PBE+D3 run on La3Si2 (space group P4/mbm, tetragonal) finished: ΔE_f = -0.66 eV/atom
revTPSS run on B1 RbBr finished: ΔE_f = -1.83 eV/atom [lab value: formation enthalpy -389 kJ/mol (298 K)]
PBE+D3 run on Ba(IO3)2·H2O (space group C2/c) finished: ΔE_f = -1.11 eV/atom [lab value: formation enthalpy -1337 kJ/mol for Ba(IO3)2(H2O) (monoclinic, 298 K)]
rVV10 run on Ru2Gd (space group P63/mmc, hexagonal) finished: ΔE_f = -0.28 eV/atom [lab value: formation enthalpy -65.1 kJ/mol (powder, direct synthesis calorimetry)]
r²SCAN+rVV10, corrected for spin-orbit coupling run on IrCr3 (space group Pm-3n, cubic) finished: ΔE_f = -0.04 eV/atom
RPBE run on Cr2GaC (space group P63/mmc) finished: ΔE_f = -0.11 eV/atom
r²SCAN+D3 run on Fe2SiO4 (space group Pnma) (remark: D3 may have made this false) finished: ΔE_f = -2.05 eV/atom [lab value: formation enthalpy -1479.3 kJ/mol (fayalite, 298 K)]
r²SCANh run on Zn2EuP2 (space group P-3m1, trigonal) finished: ΔE_f = -0.88 eV/atom
DFT-LDA run on Ti6Na2O13 (space group C2/m, monoclinic) finished: ΔE_f = -3.21 eV/atom [lab value: formation enthalpy -6320 kJ/mol (powder, 298.15 K, hydrofluoric acid solution calorimetry)]
r²SCAN+rVV10 run on EuIrGe3 (space group I4mm) finished: ΔE_f = -0.66 eV/atom
rVV10 run on Ga3Rh (space group P42/mnm, tetragonal) finished: ΔE_f = -0.35 eV/atom [lab value: formation enthalpy -179.6 kJ/mol, or -0.4654 eV/atom (powder, high-temperature direct synthesis calorimetry)]
rVV10 run on In2Li2SiS6 (space group Cc, monoclinic) finished: ΔE_f = -0.91 eV/atom
vdW-DF3-opt2 run on pyrochlore AgSbO3 finished: ΔE_f = -1.07 eV/atom
DFT-LDA run on OsTe2 (space group Pa-3, cubic) finished: ΔE_f = -0.11 eV/atom
revPBE+D3 run on half-Heusler TiCoSb (space group F-43m) finished: ΔE_f = -0.72 eV/atom
vdW-DF3-opt2 run on Ni2YB2C (space group I4/mmm, tetragonal) finished: ΔE_f = -0.56 eV/atom
r²SCAN+rVV10 run on Al2CuO4 spinel finished: ΔE_f = -2.57 eV/atom [lab value: formation enthalpy -1824 kJ/mol (powder, DSC of the reaction with CO)]
optB86b-vdW run on NdB6 (space group Pm-3m) finished: ΔE_f = -0.49 eV/atom [lab value: formation enthalpy -327 kJ/mol, or -0.484 eV per atom (at 298 K)]
r²SCAN+D3 run on delta-YH2 (space group Fm-3m, cubic) finished: ΔE_f = -0.83 eV/atom [lab value: formation enthalpy -225 kJ/mol]
PBE0 run on FeLa4Sb2Se10 (space group Pbcm, orthorhombic) finished: ΔE_f = -1.52 eV/atom
B3LYP run on Ta2MgBa3O9 (space group P-3m1, trigonal) finished: ΔE_f = -3.29 eV/atom
revPBE+D3 run on L12 Pt3Lu finished: ΔE_f = -1.04 eV/atom
HSEsol run on NiNb2O6 (space group Pbcn) finished: ΔE_f = -2.56 eV/atom
BEEF-vdW run on SiI4 (space group Pa-3) finished: ΔE_f = -0.38 eV/atom [lab value: formation enthalpy -189.5 kJ/mol (298 K)]